Compound	Symmetry	Method	Average volume per atom [Å³ per atom]	experimental value
orthorhombic MgAl2GeN4	Pmn21, No. 31	r2SCAN+rVV10	11.0	-
beta-rhenium(IV) oxide	-	DFT (LDA)	10.1	volume = 10.41 Å³/atom (diffraction)